Simulation summary

With r2SCAN, we obtain for cubic CaTiF6 (Fm-3m) (uniaxial strain ε = +1% along [110]) a volume of 18 Å³ per atom. In the lab, unstrained CaTiF6 (R-3m) shows a volume of 16.99 Å³/atom (diffraction).
With SCAN, we obtain for cubic MgYPt2 (Fm-3m) a volume of 18 Å³ per atom.
Calculations on tetragonal Fr2KBiH2F4 (I4/mmm) with PBEsol yield an energy of formation of -1.7 eV per atom.
With PBEsol, we obtain for rhombohedral CdPbF6 (R-3) (remark: without LO-TO splitting) a top optical phonon of 521 cm⁻¹.
With optB86b-vdW, we obtain for orthorhombic WTiSiGe3 (Amm2) a density of states within about 0.2 eV of the Fermi level of 0.394 states/eV per atom.
With PET-OMAD-S (machine-learned potential), we obtain for monoclinic Cu2CdSiSTe2Se (Cm) (shear strain of +2.4% between the [100] and [010] directions) (remark: without LO-TO splitting) a top optical phonon of 428 cm⁻¹.
Calculations on hexagonal VCuNi (P-6m2) (constrained to the VPtNi lattice) with r2SCAN (remark: doubtful) yield a net moment of 0.1 μB per atom.
Calculations on tetragonal Cs2CaCl2I2 (I4/mmm) (+3% [100] uniaxial strain, lateral dimensions fixed) with r2SCAN yield an energy relative to the unstrained cell of 3.871 meV/atom and a uniaxial stress, positive in tension of 0.957 GPa.
With HISS, we obtain for orthorhombic La2Au4ZnGaIn2 (C222) a density of states within about 0.2 eV of the Fermi level of 0.476 states/eV per atom.
Calculations on orthorhombic Tl2H2I3Br (Fmm2) with r2SCAN yield a volume of 33 Å³ per atom.
Calculations on tetragonal Cd4SnS5 (I4/mmm) (at p = 2 GPa) with SCAN yield a density of states within about 0.2 eV of the Fermi level of 0.085 states/eV per atom.
With r2SCAN+SOC, we obtain for La2ScGa2 (Immm) an energy of formation of -0.5 eV per atom.